Rb2HCl in P4/mmm, no. 123 was studied in PET-OMAD-S (machine-learned potential), where its volume equals 32.3 Å³ per atom. Within PET-MAD-S 1.6 (machine-learned potential), cubic Cs2AgBiBr6 (P = 3 GPa) is found to have a volume of 33.0 Å³ per atom. Rb2AgAsF6 in Fm-3m, no. 225 was studied in r²SCAN, where its volume equals 17.4 Å³ per atom. Zr2Pt2Se5Te3 in Pm, no. 6 (uniaxial strain ε = +0.8% along [100]) was studied in rev-vdW-DF2, where its volume equals 24.7 Å³ per atom. OsNi12Ga3 in P4/mmm, no. 123 was studied in MACE-MPA-0 (machine-learned potential), where its volume equals 11.5 Å³ per atom. Ti5N4 in R-3m, no. 166 was studied in PBEsol, where its volume equals 10.2 Å³ per atom. Zn2SnAs3 in Cm, no. 8 (Cm configuration) was studied in MACE-MPA-0 (machine-learned potential), where its volume equals 25.5 Å³ per atom. TaNb2Ru8Co in Cm, no. 8 (-1.5% (001) biaxial strain) was studied in MACE-MPA-0 (machine-learned potential), where its volume equals 14.5 Å³ per atom. Within EAM (force field), Ta3Ni in Pm-3n, no. 223 is found to have a volume of 16.5 Å³ per atom. UAs in P63/mmc, no. 194 (wurtzite input cell) was studied in MACE-MPA-0 (machine-learned potential), where its volume equals 30.4 Å³ per atom. When UAs (Fm-3m) is measured, the volume is 23.96 Å³/atom (diffraction). Sc2CI2 in P-3m1, no. 164 was studied in SCAN+rVV10, where its volume equals 23.3 Å³ per atom. YRu in Pm-3m (-1.5% uniaxial strain along [111]) was studied in r²SCAN, where its volume equals 19.4 Å³ per atom. Within PBEsol, Mn2CuSi in F-43m (remark: doubtful) is found to have a volume of 11.4 Å³ per atom. Nb2VNi in Ama2, no. 40 (uniaxial strain ε = -1.6% along [010]) was studied in PET-MAD-S 1.6 (machine-learned potential), where its volume equals 15.0 Å³ per atom. Within PBEsol, Cs3TlF6 in I4/mmm is found to have a volume of 24.3 Å³ per atom. Experimentally, Cs3TlF6 (I4/mmm) has a volume of 22.22 Å³/atom (diffraction). Within GAM, Al6C3N2 in R-3m, no. 166 (uniaxial strain ε = +1% along [1-100]) is found to have a volume of 11.3 Å³ per atom. Experimentally, unstrained Al6C3N2 (R-3m) has a volume of 11.08 Å³/atom (diffraction). CaCePd2As2 in Pnnm was studied in MACE-MPA-0 (machine-learned potential), where its volume equals 21.2 Å³ per atom. Ag8In3Bi in R3m, no. 160 was studied in r2SCAN+SOC, where its volume equals 20.5 Å³ per atom. Co3Pt2Si5 in C2/m, no. 12 was studied in MACE-MPA-0 (machine-learned potential), where its volume equals 12.7 Å³ per atom. Within HSE06+D3(BJ), C5H13N3O3 in P-1, no. 2 (+1% (001) biaxial strain) is found to have a volume of 9.1 Å³ per atom. Measurements on unstrained C5H13N3O3 (P-1) find a volume of 9.02 Å³/atom (120 K, diffraction). Within MEAM (force field), CoNi5 in C2/m is found to have a volume of 11.0 Å³ per atom. Within r²SCAN, HfInTe2 in R-3m, no. 166 is found to have a volume of 33.7 Å³ per atom. Mg4La2PtAg in Amm2, no. 38 was studied in HSE06, where its volume equals 24.5 Å³ per atom. Within r2SCAN+D3(BJ), Bi3Se4 in R-3m (-2% biaxial strain in the (0001) plane) is found to have a volume of 28.8 Å³ per atom. Experimentally, unstrained Bi3Se4 (R-3m) has a volume of 29.67 Å³/atom (diffraction).